Calculated properties

Formula & Space group & Theory & Remark & Result & experimental value \\
\hline
In1 Sc3 & No. 221 & r²SCAN & - & largest site-resolved magnetic moment 0.48 μB; μ_0M_s 0.24 T; absolute spin polarisation at the Fermi level 72 %; magnetic energy difference ΔE = E$_{other}$ − E$_{FM}$ (lowest-energy other order) 11 meV per magnetic atom & In1 Sc3 (P63/mmc): ordered moment = 0.045 μB (for Sc, zero-field magnetization extrapolated to T = 0), saturation moment per atom = 0.05 μB \\
MgNbFe4 & F-43m & r²SCAN & - & largest site-resolved magnetic moment 2.36 μB; μ_0M_s 1.03 T; absolute spin polarisation at the Fermi level 41 % & - \\
Co2 Hf3 Si3 & No. 63 & r²SCAN & the magnetic order is undecided & largest site-resolved magnetic moment 0.68 μB; μ_0M_s 0.13 T; absolute spin polarisation at the Fermi level 24 %; magnetic energy difference ΔE = E$_{other}$ − E$_{FM}$ (lowest-energy other order) 0.0 meV per magnetic atom & - \\
Co8 Fe1 Zr3 & No. 160 & r²SCAN & - & largest site-resolved magnetic moment 3.15 μB; μ_0M_s 0.92 T; absolute spin polarisation at the Fermi level 22 %; magnetic energy difference ΔE = E$_{other}$ − E$_{FM}$ (lowest-energy other order) 24 meV per magnetic atom & - \\
Rh1 Zr3 & No. 121 & r²SCAN & the magnetic order is undecided & largest site-resolved magnetic moment 0.13 μB; μ_0M_s 0.04 T; absolute spin polarisation at the Fermi level 6 %; magnetic energy difference ΔE = E$_{other}$ − E$_{FM}$ (lowest-energy other order) 2 meV per magnetic atom & - \\
Co4 Ni3 & No. 176 & r2SCAN+rVV10 & - & largest site-resolved magnetic moment 1.96 μB; μ_0M_s 1.50 T; absolute spin polarisation at the Fermi level 62 %; magnetic energy difference ΔE = E$_{other}$ − E$_{FM}$ (lowest-energy other order) 131 meV per magnetic atom & - \\
CuNi4S8 & F-43m & r²SCAN & the magnetic order is undecided & largest site-resolved magnetic moment 0.14 μB; μ_0M_s 0.03 T; absolute spin polarisation at the Fermi level 26 %; magnetic energy difference ΔE = E$_{other}$ − E$_{FM}$ (lowest-energy other order) 0.0 meV per magnetic atom & - \\
Mn3 N1 Si1 & No. 140 & r²SCAN & - & largest site-resolved magnetic moment 2.96 μB; μ_0M_s 0.44 T; absolute spin polarisation at the Fermi level 32 %; magnetic energy difference ΔE = E$_{other}$ − E$_{FM}$ (lowest-energy other order) -176 meV per magnetic atom & - \\
NbCoRu2 & Amm2 & r²SCAN & - & largest site-resolved magnetic moment 1.55 μB; μ_0M_s 0.00 T; absolute spin polarisation at the Fermi level 0.00 %; magnetic energy difference ΔE = E$_{other}$ − E$_{FM}$ (lowest-energy other order) -43 meV per magnetic atom & - \\
B3 Li2 Mn3 O9 & No. 1 & r2SCAN+U & - & largest site-resolved magnetic moment 4.05 μB; μ_0M_s 0.00 T; magnetic energy difference ΔE = E$_{other}$ − E$_{FM}$ (lowest-energy other order) -16 meV per magnetic atom & - \\
Al2 Cu4 Ti3 & No. 164 & r²SCAN & the magnetic order is undecided & largest site-resolved magnetic moment 0.72 μB; μ_0M_s 0.00 T; absolute spin polarisation at the Fermi level 0.00 %; magnetic energy difference ΔE = E$_{other}$ − E$_{FM}$ (lowest-energy other order) -2 meV per magnetic atom & - \\
C1 Co6 Zr2 & No. 225 & r²SCAN & - & largest site-resolved magnetic moment 0.51 μB; μ_0M_s 0.22 T; absolute spin polarisation at the Fermi level 80 %; magnetic energy difference ΔE = E$_{other}$ − E$_{FM}$ (lowest-energy other order) 7 meV per magnetic atom & - \\
Co1 Ga1 Mn1 & No. 156 & r²SCAN & the magnetic order is undecided & largest site-resolved magnetic moment 3.29 μB; μ_0M_s 0.33 T; absolute spin polarisation at the Fermi level 62 %; magnetic energy difference ΔE = E$_{other}$ − E$_{FM}$ (lowest-energy other order) -17 meV per magnetic atom & - \\
Co1 O7 P2 & No. 14 & r2SCAN+U & the magnetic order is undecided & largest site-resolved magnetic moment 0.92 μB; μ_0M_s 0.10 T; magnetic energy difference ΔE = E$_{other}$ − E$_{FM}$ (lowest-energy other order) 0.0 meV per magnetic atom & - \\
Mo4 O24 P5 & No. 9 & r2SCAN+rVV10 & the magnetic order is undecided & largest site-resolved magnetic moment 0.32 μB; μ_0M_s 0.02 T; magnetic energy difference ΔE = E$_{other}$ − E$_{FM}$ (lowest-energy other order) 1 meV per magnetic atom & - \\
ThCr2Si2C & P4/mmm & r²SCAN & the magnetic order is undecided & largest site-resolved magnetic moment 1.40 μB; μ_0M_s 0.00 T; absolute spin polarisation at the Fermi level 0.00 %; magnetic energy difference ΔE = E$_{other}$ − E$_{FM}$ (lowest-energy other order) -1 meV per magnetic atom & - \\